CrB-type MnB
functional: r²SCAN
total magnetic moment per atom: 1.04 μB per atom
observed: saturation moment per atom 0.77 μB (10 K, vibrating-sample magnetometry)

γ-Fe2SiO4
functional: r²SCAN+U with independent particles and r²SCAN+U's gap, at long wavelengths
Δn(ω→0) in the IPA: 0.019
n(0) (IPA): 1.97
observed: Fe2SiO4 (fayalite, Pnma): size of the birefringence 0.051 (at 589 nm), refractive index 1.86 (at 589 nm, single listed value)

BaSrZnWO6 (F-43m, No. 216)
functional: r²SCAN
total magnetic moment per atom: 0.00 μB per atom

K2Li2Te5 (Cmcm, No. 63)
functional: r²SCAN+rVV10
ρ_calc: 4.28 g/cm3
formation energy with respect to competing phases: 49 meV/atom
cohesion energy: 2.78 eV/atom

melilite-type Sr2ZnGe2OS6
functional: r²SCAN+rVV10
E_f: -1.46 eV/atom

LaPd5 (P6/mmm, No. 191)
functional: isotropic Eliashberg theory in PBEsol
superconducting Tc within the isotropic approximation to Eliashberg theory: 1.2 K

(010) Bi3ScMo2O12 surface (C2/c, No. 15)
functional: r²SCAN
surface energy σ: 0.61 J m-2

SnSiO4 (I-4, No. 82)
functional: HSE
300 K lattice thermal conductivity (LTC) along a from the Peierls–Boltzmann equation using HSE06: 2.92 W m-1 K-1
bb component of the lattice thermal conductivity tensor at 300 K (BTE with HSE06 force constants): 2.92 W m-1 K-1
c-axis κl at T = 300 K obtained by solving the BTE at the HSE06 level: 2.04 W m-1 K-1
HSE06 BTE mean free path Λ50 at 50% thermal conductivity accumulation at 300 K: 7.7 nm
average lattice thermal conductivity without isotope scattering at 300 K from the Boltzmann transport equation using HSE06: 2.64 W m-1 K-1
Γ_4ph/Γ_total of heat-carrying modes (300 K, BTE, HSE06): 65.5 %

Ti3Re (Fm-3m)
functional: r²SCAN
maximum local magnetic moment: 1.08 Bohr magnetons
saturation magnetisation μ_0M_s: 0.46 T
absolute value of the spin polarization at EF: 19 %
min(E_non-FM) − EFM: 38 meV per magnetic atom

CdNiP2O7 (C2, No. 5)
functional: derived from displacements and Berry phases for the dielectric response (r²SCAN+U)
mean polar phonon frequency: 102 cm^-1

(100) cubic SrTiO3 surface (Pm-3m, No. 221)
functional: r²SCAN+rVV10
surface energy σ: 1.60 J m-2

V5GaC2 (P63/mmc)
functional: r²SCAN+rVV10, for the best-conducting or the mean polarisation
remark: above a zero of ε1 at 0.83 eV that is too damped to count
lowest plasmon excitation energy (polarization-averaged or polarized along the best-conducting direction): 13.34 eV

Ba2Sr5B4S13 (C2/c, No. 15)
functional: HSE
total magnetic moment per atom: 0.00 μB per atom

HgCd4Te5 (I-4, No. 82), temperature: 300, mass of: Hg, mass: 112.4
functional: Boltzmann equation in r²SCAN+rVV10, with Hg's mass set to 112.4
relative coherence contribution to the lattice thermal conductivity at 300 K (BTE, r2SCAN, one element's mass changed): 6.30 %
Γ_4ph/Γ_total of heat-carrying phonons at 300 K (r2SCAN, BTE, mass of one element changed): 36.5 %
κ-weighted median phonon MFP at 300 K with mass substitution on one element (Boltzmann transport, r2SCAN meta-GGA): 85.6 nm
r2SCAN phonon thermal conductivity in the a direction at 300 K from Boltzmann transport theory with one element's mass artificially altered: 2.17 W m-1 K-1
r2SCAN lattice thermal conductivity κ_lat in the b direction at 300 K from the Boltzmann transport equation with one element's mass altered: 2.17 W m-1 K-1
c-axis lattice thermal conductivity at 300 K from the Boltzmann transport equation in r2SCAN with the atomic mass of one element altered: 1.94 W m-1 K-1

(001) ThMg surface (P4/nmm, No. 129)
functional: GGA-PBEsol
surface energy σ: 0.79 J m-2

FeTiSbO6 (P4_2nm, No. 102)
functional: r²SCAN+U+rVV10
E_f: -2.23 eV/atom

HoInO3 (P63cm), (10-10) surface
functional: r²SCAN+rVV10
surface energy σ: 1.45 J m-2

LiNb2O5 (Cc, No. 9)
functional: Meep, on r²SCAN with the gap of HSE06
wire grid polarizer contrast ratio at 365 nm: 0.4 dB
optical transmission through the wire-grid polarizer (WGP) at 365 nm: 94 %

Sr4Bi2O (I4mm, No. 107)
functional: HSE
theoretical bandgap: 1.47 eV

MgFeGaO4 (Imma, No. 74)
functional: PBEsol+DMFT at 600 K with no U on the anions
E(α = 5 μm⁻¹) in DMFT (insulator): 4.3 eV
DMFT-calculated linear absorption coefficient for 633 nm light: 0.0 per μm
R(633 nm) from DMFT: 10 %
Eg (paramagnetic, DMFT optics): 2.1 eV
DMFT solar absorptance of an insulating film 200 nm thick: 1 %

Bi2TeS2 (Pnma, No. 62), temperature: 300
functional: r²SCAN+rVV10
κL along the highest-κ direction at 300 K (r2SCAN, BTE): 1.95 W m-1 K-1
mean κ_lat at 300 K with no phonon–isotope scattering (r2SCAN phonon BTE): 1.06 W m-1 K-1
4ph scattering rate Γ_4ph normalised by the total rate for heat-carrying modes at 300 K (BTE with r2SCAN force constants): 10.6 %
phonon mean free path at 50% cumulative lattice thermal conductivity at 300 K (BTE, r2SCAN): 15.9 nm

MgIrO4 (P2/c, No. 13)
functional: r²SCAN
bulk elastic modulus: 152 GPa

YNi2Ga5 (Immm, No. 71)
functional: GGA-PBEsol
E_f: -0.52 eV/atom

(102) ZnBeO2 surface (I-42d, No. 122)
functional: r²SCAN+rVV10
ionisation energy: 6.67 eV

(010) In4Te3 surface (Pnnm, No. 58)
functional: r²SCAN+rVV10
surface energy σ: 0.37 J m-2

Cu3SiO5 (C2/m, No. 12), temperature: 300
functional: Boltzmann equation in r²SCAN+U
r2SCAN+U BTE mode-averaged phonon linewidth normalized by frequency at 300 K: 3.02 %
coherence fraction κC/κL at 300 K (r2SCAN+U, BTE): 11.12 %

MgTeO4 (P2/c)
functional: r²SCAN
volume per atom: 10.9 A^3/atom

Zn9Mn3(PO4)8 (P-1)
functional: r²SCAN+U
remark: the magnetic order is undecided
total magnetic moment per atom: 0.10 μB per atom

monoclinic Bi2O3
functional: r²SCAN+rVV10
E_f: -1.35 eV/atom
observed: formation enthalpy -573.9 kJ/mol

PaAs (Fm-3m, No. 225)
functional: r²SCAN, from the optical spectrum
ħω_p (Drude): 2.61 eV

(103) YThCo4B4 surface (P4/mmm, No. 123), treated as non-magnetic
functional: r²SCAN
work function Φ: 3.72 eV

GeSe (Cmcm, No. 63)
functional: Boltzmann equation in r²SCAN+D4
relative coherence contribution to the lattice thermal conductivity at 300 K (BTE, r2SCAN): 1.26 %
average phonon linewidth-to-frequency ratio at 300 K from the Boltzmann transport equation with r2SCAN: 1.66 %